First-principles data

| Compound | Space group | System | Functional | Remark | Result | expt. |
|---|---|---|---|---|---|---|
| vacancy-ordered double perovskite cesium hexachloroplatinate | - | ε<sub>biax</sub> = +1.5% in the (001) plane, all other strains zero | GLLB-SC | doubtful | mean electron effective mass 1.06 m_e | - |
| B<sub>3</sub>PAs<sub>2</sub> | Imm2 | - | GFN1-xTB (tight binding) | - | volume 12.7 Å³/atom | - |
| GeSc<sub>2</sub>Se<sub>2</sub>Te<sub>2</sub> | - | freestanding sheet, both in-plane lattice constants changed by -0.5% | rev-vdW-DF2 | doubtful | work function 5.26 eV | - |
| Mo3WS8 | P-6m2 | - | PBE+D3(BJ) | - | volume 17.3 Å³/atom | - |
| MgZn<sub>2</sub>O<sub>3</sub> | Cmc2<sub>1</sub> | -1.5% equibiaxial strain in (001) | rigid-ion Morse (force field) | - | energy relative to the unstrained cell 2.976 meV/atom; mean in-plane stress, positive in tension -2.743 GPa | - |
| ZrW<sub>2</sub>MoN<sub>4</sub> | P3m1 | +3% uniaxial deformation along [11-20] | PET-OMAD-S (machine-learned potential) | - | energy relative to the unstrained cell 11.06 meV/atom; uniaxial stress, positive in tension 10.82 GPa | - |
| ordered Sc<sub>0.5</sub>Ga<sub>0.5</sub>N | P3m1 | - | DFT-LDA | doubtful: it includes the strain energy of another functional's geometry | formation energy -1.27 eV/atom | - |
| Au<sub>3</sub>Cu<sub>4</sub> | Imm2 | - | r²SCAN+rVV10 | - | density of states within about 0.2 eV of the Fermi level 0.254 states/eV per atom | - |
| Rh2CoZn5 | P-1 | - | DFT (PBE) | - | formation energy -0.15 eV/atom | - |
| niobium pentoxide | Cmmm | - | DFT (PBE) | - | lattice constant a 3.849 Å; lattice constant b 13.17 Å; lattice constant c 3.879 Å; density 4.489 g/cm³; mean distance to the nearest neighbour 1.942 Å; shortest distance from Nb to another atom 1.909 Å | Nb2O5 (phase not stated): density 4.47 g/cm³ (given as specific gravity) |
| cubic Laves phase NaAu<sub>2</sub> | - | at a pressure of 10 GPa | DFT (PBEsol) | - | volume 18.4 Å³/atom | NaAu2 (Fd-3m) at ambient pressure: volume 20.16 Å³/atom (diffraction) |
| AgCuNiSn | R3m | at a pressure of 10 GPa | r2SCAN meta-GGA | - | lattice constant a 4.281 Å; lattice constant c 21.39 Å; density 10.23 g/cm³; mean distance to the nearest neighbour 2.525 Å; shortest distance from Sn to its first shell of neighbours 2.469 Å; longest distance from Sn to its first shell of neighbours 3.121 Å | - |
| ScAlO3 | R3m | - | DFT (PBE) | - | calculated band gap 3.98 eV | - |
| SnPbSSe | P3m1 | - | DFT-LDA | - | volume 26.3 Å³/atom | - |
| ordered NiIn<sub>1.5</sub>Al<sub>0.5</sub> | Cmmm | - | DFT (PBEsol) | - | volume 18.1 Å³/atom | - |
| γ-magnesium hydride | Pbcn | -1% equibiaxial strain in (001) | TPSS | - | mean electron effective mass 0.54 m_e | - |
| PI3 | P63 | - | SevenNet-l3i5+D3(BJ) (machine-learned potential) | - | shear modulus (Hill average) 6.13 GPa; Young's modulus (Hill average) 15.34 GPa; elastic constant C11 19.53 GPa; elastic constant C12 5.94 GPa; elastic constant C13 6.52 GPa; elastic constant C33 15.68 GPa | - |
| GeSb<sub>2</sub>Se<sub>4</sub> | R-3m | - | rev-vdW-DF2 | - | formation energy -0.06 eV/atom | - |
| NbPt3 | Pm-3m | - | r2SCAN meta-GGA | - | density of states within about 0.2 eV of the Fermi level 1.292 states/eV per atom; mean Fermi velocity 2.613 10⁵ m/s; shear modulus (Hill average) 77.55 GPa; Young's modulus (Hill average) 212.2 GPa; elastic constant C11 362.1 GPa; elastic constant C12 222.1 GPa | - |
| Pb<sub>3</sub>Cd<sub>2</sub>Se<sub>5</sub> | C2/m | +1% equibiaxial strain in (001) | DFT (PBEsol) | - | volume 26.2 Å³/atom | - |
| ordered Zn<sub>0.5</sub>Cd<sub>0.5</sub>Se<sub>0.5</sub>Te<sub>0.5</sub> | P3m1 | - | DFT (PBEsol) | - | bulk modulus 51 GPa | - |
| HfVP<sub>2</sub> | Imm2 | - | rVV10 | - | volume 16.2 Å³/atom | - |
| CuSnO<sub>2</sub> | P4mm | - | r²SCAN+D3(BJ) | - | formation energy -0.93 eV/atom | - |
| Fe2CoNi2 | I4mm | - | PW91 | - | net magnetic moment 1.52 μB/atom | - |
| In<sub>3</sub>AlNAs<sub>3</sub> | P3m1 | - | DFT (PBEsol) | without LO-TO splitting | highest zone-center phonon frequency 678 cm-1 | - |
| In<sub>2</sub>AlNSb<sub>2</sub> | I-4m2 | -3% equibiaxial strain in (001) | DFT (PBEsol) | - | lattice constant a 3.998 Å; lattice constant c 18.82 Å; density 5.674 g/cm³; mean distance to the nearest neighbour 2.428 Å; shortest distance from Al to its first shell of neighbours 2.605 Å; longest distance from Al to its first shell of neighbours 2.605 Å | - |
| SnSi<sub>5</sub>Ge<sub>6</sub> | Cm | +1.2% uniaxial deformation along [100] | GFN1-xTB (tight binding) | doubtful: the gap is so narrow that the bands may be inverted | hole mass (harmonic mean over directions) 0.166 m_e | - |
| NiCu | Pm-3m | - | DFT (PBEsol) | - | mean Fermi velocity 2.101 10⁵ m/s; largest spin moment on one atom 0.166 μB; energy relative to the P4/mmm structure 39.89 meV/atom | - |
| Na<sub>3</sub>Ag<sub>3</sub>O<sub>2</sub>I<sub>2</sub> | P-4m2 | -1% equibiaxial strain in (001) | DFT (PBEsol) | - | calculated band gap 0.45 eV | - |
| anatase titanium dioxide | - | -2% equibiaxial strain in (100) | SevenNet-l3i5 (machine-learned potential) | without LO-TO splitting | highest zone-center phonon frequency 606 cm-1 | unstrained TiO2 (anatase, I41/amd): highest zone-centre phonon 639 cm⁻¹ (powder, Raman) |
| gallium nitride | P-6m2 | - | PBE+D3 | - | density of states within about 0.2 eV of the Fermi level 0.279 states/eV per atom; mean Fermi velocity 4.887 10⁵ m/s; energy relative to the wurtzite structure 928.3 meV/atom | - |
| willemite-II silicon nitride | - | +1.2% equibiaxial strain in (111) | DFT (PBE) | - | calculated smallest direct gap 3.969 eV | unstrained Si3N4 (c (cubic), Fd-3m): band gap 4.8 eV |